Computed values

compound & space group & method & atomic volume [A^3/atom] & measured \\
\hline
Pd$_{5}$Sn & Cmme, orthorhombic & r²SCAN & 16 & - \\
thortveitite-type erbium disilicate & - & HSE & 13 & Er2Si2O7 (P21/c): volume = 12.69 Å³/atom (diffraction) \\
Gd$_{2}$ZrO$_{5}$ & Pnma, orthorhombic & r²SCAN & 14 & - \\
Cu$_{16}$Zn$_{8}$Sn$_{7}$RuSe$_{24}$S$_{8}$ & P1, triclinic & r²SCAN & 22 & - \\
NaCuMg28Al2O32 & Cmmm & r²SCANh & 9 & - \\
Na$_{3}$SnO$_{3}$(NH$_{2}$) & P$\bar{1}$, triclinic & r²SCAN & 13 & - \\
NdDyTe2 & P63mc & r²SCAN+rVV10 & 30 & - \\
double perovskite La$_{2}$MgGeO$_{6}$ & - & HSE & 12 & - \\
In$_{2}$BiAs & I$\bar{4}$2d, tetragonal & GGA-PBEsol & 33 & - \\
SmIrIn$_{2}$ & Cmcm, orthorhombic & r²SCAN & 22 & - \\
SmIr3B2 & P6/mmm & r²SCAN & 14 & - \\
Ag$_{16}$Cu$_{8}$RuP$_{7}$Se$_{32}$ & P1, triclinic & r²SCAN & 23 & - \\
Ca4Se3 & R-3m & r²SCAN & 29 & - \\
Bi$_{4}$As$_{2}$S$_{3}$ & P$\bar{3}$m1, trigonal & HSE06+D3 & 25 & - \\
RuCu$_{48}$Sn$_{15}$ & Fmm2, orthorhombic & r²SCAN & 14 & - \\
Bi$_{3}$InSn$_{2}$Se$_{8}$ & C2/m, monoclinic & r²SCAN+rVV10 & 28 & - \\
Ba8Nb7O24 & P3m1 & r²SCAN & 14 & - \\
Hg$_{2}$GeTe$_{4}$ & I$\bar{4}$2m, tetragonal & r²SCAN+rVV10 & 34 & - \\
BaY2S4 & Pnma & r²SCAN & 26 & - \\
trirutile magnesium bismuthate & - & r²SCAN+U & 13 & - \\
BaLaO & P4/nmm, tetragonal & r²SCAN+rVV10 & 38 & - \\
NaTiSi2O6 & C2/c & r²SCAN & 11 & volume = 10.93 Å³/atom (240 K, diffraction) \\
Sc$_{3}$GaO & Pm$\bar{3}$m, cubic & r²SCAN+rVV10 & 16 & - \\
Sc5Ge3 & P63/mcm & r²SCAN & 20 & - \\
Cs2ZrO3 & Cmcm & r²SCAN & 22 & - \\
TlLa$_{3}$O$_{6}$ & Ia$\bar{3}$, cubic & HSE & 17 & - \\
Mg$_{3}$CuGa$_{3}$ & C2/m, monoclinic & r²SCAN & 18 & - \\
LaNiRuGe2 & I-4m2 & r²SCAN & 18 & - \\
ErIrP & I4$_{1}$md, tetragonal & r²SCAN & 18 & - \\
Ti3Ni4 & R-3 & r²SCAN & 13 & volume = 13.23 Å³/atom (diffraction) \\
La3In5O12 & Ia-3d & HSE06+D3 & 14 & - \\
Ca$_{16}$MnSn$_{15}$O$_{48}$ & P$\bar{1}$, triclinic & r²SCANh & 12 & - \\